{"compound": "Ga2Se5", "space_group": "C2/m", "method": "r2SCAN+D4", "bulk modulus B_0 [GPa]": 22}
{"compound": "RuFeNd(211) surface", "space_group": "Imma", "method": "r2SCAN+rVV10", "workfunction [eV]": 3.25}
{"compound": "Cu3PSe2S2", "space_group": "Pmn21", "method": "r2SCAN", "shear modulus G [GPa]": 34, "Young's modulus [GPa]": 90}
{"compound": "CoFeB", "space_group": "Fmmm", "method": "r2SCAN", "atomic volume [Å³/atom]": 8.8}
{"compound": "K2NiF4-type PbBa2O4", "method": "derived from HSE06, and from the study of self-trapping (r2SCAN, with the carrier's self-interaction removed), with any spin-orbit correction", "calculated band gap (including any spin-orbit correction) minus the self-trapped hole level depth [eV]": 1.05}
{"compound": "TaW7", "space_group": "P4/mmm", "method": "r2SCAN", "shear modulus G [GPa]": 146, "Young's modulus [GPa]": 377}
{"compound": "Rh3Ni2", "space_group": "C2/m", "method": "r2SCAN", "bulk modulus B_0 [GPa]": 225}
{"compound": "Ga4CdSb4S(20-25) surface", "space_group": "R3m", "method": "r2SCAN+rVV10", "specific surface energy [J m-2]": 0.73}
{"compound": "MnV6Si(211) surface", "space_group": "Pm-3", "method": "r2SCAN", "workfunction [eV]": 4.13}
{"compound": "In2Hg5Se8", "space_group": "I-4m2", "method": "r2SCAN+rVV10", "magnetization M [μB per atom]": 0.00}
{"compound": "Ga17Ru7Zr6(210) surface", "space_group": "Fm-3m", "method": "r2SCAN", "specific surface energy [J m-2]": 1.78}
{"compound": "Ti5Si2Sb(001) surface", "space_group": "I4/mcm", "method": "r2SCAN", "specific surface energy [J m-2]": 1.65}
{"compound": "VScGe(001) surface", "space_group": "I4/mmm", "method": "r2SCAN", "workfunction [eV]": 3.08}
{"compound": "GaSr3N3", "space_group": "P63/m", "expt.": "volume 19.25 Å³/atom (235 K, diffraction)", "method": "r2SCAN+rVV10", "atomic volume [Å³/atom]": 18.9}
{"compound": "BeCd3S4", "space_group": "I-42m", "method": "HSE06 with spin-orbit coupling where it matters, at 300 K", "valence-band DOS effective mass m_d* from HSE06 [m_e]": 1.02}
{"compound": "Pb5Zr2Ti3O15", "space_group": "Pmm2", "system": "(110) surface", "method": "r2SCAN", "specific surface energy [J m-2]": 0.97}
{"compound": "NiMn2S4", "space_group": "Imma", "system": "(101) surface", "method": "r2SCAN", "remark": "perhaps lowered by a distortion", "specific surface energy [J m-2]": 0.90}
{"compound": "CeNiAl", "space_group": "P-62m", "method": "r2SCAN", "magnetization M [μB per atom]": 0.00}
{"compound": "CdBaSbF", "space_group": "P4/nmm", "expt.": "volume 25.53 Å³/atom (200 K, diffraction)", "method": "HSE06+D3", "atomic volume [Å³/atom]": 24.6}
{"compound": "Cd4TeSe2S", "space_group": "I-42m", "method": "r2SCAN", "remark": "no self-trapped carrier was found", "self-trapping energy E_ST of a hole [eV]": 0.00}
{"compound": "Mg3SeS2(01-12) surface", "space_group": "P-3m1", "method": "r2SCAN+rVV10", "specific surface energy [J m-2]": 0.58}
{"compound": "Y2Si", "space_group": "Pnma", "method": "r2SCAN", "atomic volume [Å³/atom]": 25.6}
{"compound": "ZrBaO3", "space_group": "I4/mcm", "expt.": "ZrBaO3 (Pm-3m): volume 14.73 Å³/atom (diffraction)", "method": "r2SCAN+rVV10", "atomic volume [Å³/atom]": 14.7}
{"compound": "SnAg2BaS4", "space_group": "I222", "expt.": "density 5.022 g/cm³ (orthorhombic, X-ray density)", "method": "r2SCAN+rVV10", "crystallographic density D_x [g/cm^3]": 5.03, "formation energy with respect to competing phases [meV atom⁻¹]": -31, "cohesive energy (E_coh) [eV atom⁻¹]": 3.96}
{"compound": "Ca7Sb3O2", "space_group": "I4/mmm", "system": "(101) surface", "method": "r2SCAN", "specific surface energy [J m-2]": 0.59}
{"compound": "InLiSiSe4", "space_group": "I-4", "method": "r2SCAN+rVV10", "E_form [eV atom⁻¹]": -0.80}
{"compound": "ZnMg2S3", "space_group": "Fdd2", "method": "r2SCAN", "energy of the next band above the CBM at the same k-point, relative to the CBM [eV]": 0.46, "smallest separation ΔE_min to the next band for near-edge hole states [eV]": 0.00, "smallest principal effective mass of holes [m_e]": 1.28, "highest hole effective mass in any crystal direction [m_e]": 1.42, "splitting between the spin-up and spin-down valence band maxima [eV]": 0.00, "splitting between the top two valence bands at the VBM [eV]": 0.00}
{"compound": "NaGeN", "space_group": "P63mc", "method": "HSE06+D3", "calculated direct band gap [eV]": 3.41, "calculated fundamental gap including spin–orbit effects [eV]": 2.75, "crystallographic density D_x [g/cm^3]": 4.53, "formation energy with respect to competing phases [meV atom⁻¹]": 24}
{"compound": "Ga8Cu4Yb", "space_group": "I4/mmm", "method": "r2SCAN", "bulk modulus B_0 [GPa]": 97}
{"compound": "ZrO2", "space_group": "Pca21", "system": "neutral O vacancy", "method": "r2SCAN", "change in net spin moment caused by a single vacancy [μB]": 0.00}
{"compound": "Sr5GeSb2", "space_group": "Pnma", "method": "r2SCAN+rVV10", "elongation of the Wulff shape": 1.05, "Wulff shape flatness": 1.122, "dominant facet family's share of the equilibrium crystal shape (ECS) area [%]": 17, "average surface energy of the equilibrium crystal shape [J m-2]": 0.70, "energy of formation for a particle 5 nanometres in size [eV atom⁻¹]": -0.870, "Wulff crystal sphericity": 0.96}
{"compound": "AlGaO3", "space_group": "Pna21", "method": "r2SCAN", "bulk modulus B_0 [GPa]": 210}